Calculated properties

Formula, Symmetry, System, Method, Remark, Result, measured
AuH2LiO2, #6, -, GGA-PBEsol, -, calculated bandgap energy 0.00 eV, -
cubic diamond (C), -, -, SCC-DFTB (tight binding), without LO-TO splitting, highest-frequency Γ mode without LO–TO splitting 1402 cm-1, "highest zone-centre phonon = 1332 cm⁻¹ (diamond, single crystal, Raman)"
Heusler Co2MnSb, -, -, revPBE, doubtful, electronic density of states near the Fermi level (within about 0.2 eV) 0.338 states/eV per atom; spin polarisation of the electronic states near the Fermi level 27.04 %, -
α-OPb, -, -, HSE06@PBE, -, calculated bandgap energy 2.01 eV, "band gap = 1.9 eV (litharge (α, tetragonal))"
Al9Ir2, #14, -, GGA-PBE, -, a 6.395 Å; cell parameter along the b axis 6.472 Å; c 8.764 Å; calculated density 5.766 g/cc; average nearest-neighbor distance ⟨dNN⟩ 2.539 Å; β angle of the conventional unit cell 94.99 °, "a = 6.378 Å (X-ray diffraction, on the paper's own axes)"
NbWTe4, -, sheet, RPBE, -, electronic density of states near the Fermi level (within about 0.2 eV) 0.637 states/eV per atom, -
AlGaP2, #115, -, PBE+D3(BJ), -, volume per atom 20.5 Å³ per atom, -
La2NiO6Zn, #148, under uniaxial strain of +3% in the [0001] direction, MACE-MPA-0 (machine-learned potential), -, volume per atom 12.1 Å³ per atom, -
L10 CoPt, P4/mmm, spins alternating (100) planes, r²SCAN, -, electronic density of states near the Fermi level (within about 0.4 eV) 0.705 states/eV per atom; maximum atom-resolved spin moment 2.123 Bohr magnetons, "CoPt (P4/mmm): ordered moment = 1.7 μB (for Co, on a powder)"
ReSe4V, #187, -, PBE+D3(BJ), -, magnetic moment per atom 0.14 Bohr magnetons per atom, -
CdO2Sr, #166, -, HSE06@PBE, -, calculated Eg^dir 3.925 eV, -
CaF2, P42/mnm, +1.2% biaxial strain in the (001) plane, PET-MAD-S 1.6+D3(BJ) (machine-learned potential), -, volume per atom 16.0 Å³ per atom, unstrained CaF2 (Fm-3m): volume = 13.58 Å³/atom (diffraction)
F2HfTe, #123, -, WC, -, minimum optical phonon frequency ω_min at the Γ point (imaginary modes negative) -89.60 cm-1, -
CuO, #131, (001) plane strained biaxially by -1.5%, GGA-PBE, doubtful, average in-plane stress (tensile positive) -3.137 GPa, -
F6PRb, #148, -, r²SCAN, -, calculated density 3.374 g/cc; average nearest-neighbor distance ⟨dNN⟩ 1.786 Å; c 7.364 Å; mean distance between the phosphorus site and the 6 closest atoms 1.618 Å, -
Mg2Zn3S4Se, R3m, +4.5% biaxial strain in the (0001) plane, GGA-PBEsol, -, calculated Eg^dir 1.587 eV, -
WReS4, P-6m2, at 1 GPa, HSE, -, maximum atom-resolved spin moment 0.782 Bohr magnetons, -
Al2MoN4W, #156, under uniaxial strain of +1.5% in the [0001] direction, SevenNet-0 (machine-learned potential), -, volume per atom 11.7 Å³ per atom, -
CuNbO3, R-3c, -, GGA-PBEsol, -, E_f -1.99 eV/atom, -
LaNbO6Pb2, #25, under uniaxial strain of -2% in the [001] direction, GGA-PBEsol, -, volume per atom 17.0 Å³ per atom, -
NaORb, #129, pressurized to 1.5 GPa, GGA-PBEsol, -, calculated Eg^dir 1.230 eV, -
K2GeAs2, Ibam, +1% biaxial strain in the (001) plane, MACE-MPA-0 (machine-learned potential), -, total energy per atom referenced to zero strain 1.107 meV atom⁻¹; average in-plane stress (tensile positive) 0.546 GPa, -
PbSi3C2Ge2, Cmm2, "-3% uniaxial strain along [001], other dimensions held", revPBE, -, electronic density of states near the Fermi level (within about 0.2 eV) 0.256 states/eV per atom, -
Li6PAs, P-6m2, +1.5% biaxial strain in the (10-10) plane, AM05, -, volume per atom 15.9 Å³ per atom, -